Calculated properties

compound; symmetry; system; observed; theory; remark; result
CoNiB₂; P2₁/m; -; -; SevenNet-l3i5 (machine-learned potential); -; lowest ω_opt(Γ) (< 0 if imaginary) 155.9 cm-1
YScN₂; P4/mmm; -; -; DFT (LDA); -; average volume per atom 12 Å3/atom
AlGa₂P₂Sb; P3m1; -; -; PET-OMAD-S (machine-learned potential); -; formation energy -0.3 eV per atom
cubic CsCdCl3; Pm-3m; +3% biaxial strain in the (001) plane, other dimensions held; unstrained CsCdCl3 (P63/mmc): optical gap = 4.75 eV (optical absorption); PBE+D3; -; calculated bandgap energy 1.5 eV
Al₂YLaO₆; I-42m; +0.8% biaxial strain in the (001) plane; -; DFT (PBEsol); -; me* 0.64 m_0
ScGaO3; R32; -; -; SevenNet-l3i5 (machine-learned potential); -; average volume per atom 11 Å3/atom
AlGaIn₄N₆; Cm; +2% uniaxial strain along [001]; -; DFT (r2SCAN); doubtful: it includes the strain energy of another functional's geometry; strain energy 2.287 meV per atom
Ti₂N₂O; Cmc2₁; -; -; DFT (PBE); -; "lowest ω_opt(Γ) (< 0 if imaginary) 114.0 cm-1; average high-frequency dielectric constant 5.993; orientationally averaged refractive index in the long-wavelength limit 2.448"
ordered Sn₀.₂₅Ge₀.₂₅Si₀.₅O₂; P3m1; -; -; HSE06@PBE; -; calculated min. direct gap 5.036 eV
ordered W₀.₅Mo₀.₅O₃; -; two-dimensional (2D) nanosheet, +2.4% uniaxial strain along a shortest lattice vector, other dimensions held; -; DFT (PBEsol); doubtful; conduction band minimum below the vacuum level 7.0 eV
InCl3; -; sheet; -; DFT (PBE); -; conduction band minimum below the vacuum level 4.4 eV
Ga5BAs6; Pmm2; -; -; GFN1-xTB (tight binding); -; average volume per atom 22 Å3/atom
Li2AuF5; Cmcm; -; -; DFT (LDA); doubtful: it relaxed to a cell whose proportions differ from the given one's by over 8%; me* 2.10 m_0
Co₄Rh; R-3m; +1% uniaxial strain along [0001]; -; DFT (PBEsol); -; mean strain normal to the load axis -0.214 %
T2-V₅B₂Si; -; -; volume = 11.38 Å³/atom (diffraction); DFT (PBEsol); -; average volume per atom 11 Å3/atom
Zn₂ScSe₃F; P-6m2; at 2 GPa; -; DFT (r2SCAN); -; average volume per atom 17 Å3/atom
wurtzite MgTe; P63mc; at 4 GPa; MgTe (β, wurtzite, P63mc) at ambient pressure: band gap = 3.49 eV (direct); GW (G₀W₀@PBE); -; calculated bandgap energy 4.2 eV
B₄PAsSb₂; P3m1; -; -; hybrid DFT (HSE06); -; calculated min. direct gap 1.409 eV
Mo₂GaLiO₈; P-1; -3.6% biaxial strain in the (010) plane, other dimensions held; -; DFT (r2SCAN); -; "strain energy 16.80 meV per atom; avg. in-plane stress (+ = tension) -5.990 GPa"
rutile iron(II) fluoride; -; -; a = 4.7 Å (tP6), density = 4.28 g/cm³ (rutile); DFT (PBEsol); -; "a-axis length 4.654 Å; lattice parameter c 3.309 Å; theoretical density 4.348 g/cc; mean nearest-neighbour distance 1.985 Å"
Co₆WTa; P4/mmm; -2.4% uniaxial strain along [110]; -; EAM (force field); -; average volume per atom 12 Å3/atom
ZrWTe8; P422; -; -; DFT (PBEsol); -; lowest ω_opt(Γ) (< 0 if imaginary) 57.12 cm-1
Pb2ZrSnO6; P4/mmm; -; -; SCAN; doubtful: it includes the strain energy of another functional's geometry; formation energy -2.1 eV per atom
SnTi₃; Fm-3m; -; -; PET-OMat-S (machine-learned potential); -; lowest ω_opt(Γ) (< 0 if imaginary) 158.5 cm-1
Al₂LuLaO₆; P-3m1; -; -; MACE-MPA-0 (machine-learned potential); -; elastic constant C44 120.3 GPa
Fe3RhN; Pm-3m; +1.6% biaxial strain in the (111) plane, other dimensions held; unstrained Fe3RhN (Pm-3m): saturation moment per atom = 1.66 μB (powder, saturation magnetisation); DFT (r2SCAN); -; net spin moment 1.9 μ_B/atom
BiSb₃Se₂Te₄; -; two-dimensional (2D) nanosheet, -0.5% uniaxial strain along a shortest lattice vector; -; DFT (PBEsol); -; "a-axis length 4.163 Å; lattice constant b 7.266 Å; mean nearest-neighbour distance 2.968 Å; vertical height h between the lowest and highest atoms 7.105 Å; distance from tellurium to the closest atom in its first coordination shell 2.938 Å; longest Te–X distance (X = first-shell neighbor) 3.041 Å"
Re₂Si; P6₃/mmc; -; -; DFT (r2SCAN); doubtful: it includes the strain energy of another functional's geometry; formation energy 0.3 eV per atom
VTaN₂; P3m1; at 4.5 GPa; -; CHGNet 0.3.0 (machine-learned potential); -; average volume per atom 12 Å3/atom
NbSi5C3Ge3; P3m1; -; -; DFT (PBE); -; formation energy 0.3 eV per atom
Mg₃PAs; Pmm2; +3% biaxial strain in the (010) plane, other dimensions held; -; DFT (PBEsol); doubtful; average high-frequency dielectric constant 8.310
BSb; -; sheet, +2% biaxial strain in its plane; -; DFT (PBEsol); -; "mean nearest-neighbour distance 2.179 Å; vertical height h between the lowest and highest atoms 0.000 Å; distance from antimony to the closest atom in its first coordination shell 2.179 Å; longest Sb–X distance (X = first-shell neighbor) 2.179 Å"